Compound; Space group; Theory; Result; expt.
zirconium vanadium fluoride ZrVF6; Fm-3m, no. 225; HSE; volume 17.0 Å³ per atom; volume 16.74 Å³/atom (diffraction)
V-Mn compound VMn; Pm-3m, no. 221; r²SCAN+rVV10; "largest atomic moment 2.50 μB; magnetisation 0.09 T; size of the spin polarisation at Fermi level 10 %"; -
AcF2LiTe; R-3m, no. 166; r²SCAN; electronic permittivity by r2SCAN 4.27; -
SrMoO4; P4/nbm; r²SCAN; net moment 0.00 μB per atom; -
Mn-Ni-Be compound MnNiBe; P6_3/mmc, no. 194; r²SCAN; "density 6.48 g/cm³; cohesive energy 4.10 eV/atom; states at Fermi level 0.32 per eV per atom"; -
zirconium iron cobalt antimonide Zr2FeCoSb2; P-4m2, no. 115; r²SCAN; net moment 0.00 μB per atom; -
Ti-Ag-Au compound TiAg2Au; P4/nmm, no. 129; r²SCAN; "shear modulus 38 GPa; Young's modulus 103 GPa"; -
silver magnesium fluoride Ag2MgF4; Cmmm, no. 65; HSE; net moment 0.00 μB per atom; -
ClFeH2O2; P-42_1m, no. 113; r²SCAN; volume 13.2 Å³ per atom; -
LiTaIrGa; F-43m; r²SCAN; net moment 0.00 μB per atom; -
barium lutetium bismuth oxide Ba2LuBiO6; R-3, no. 148; r²SCAN; volume 15.5 Å³ per atom; -
Tl2WO4; I-42d; GGA-PBE; net moment 0.00 μB per atom; -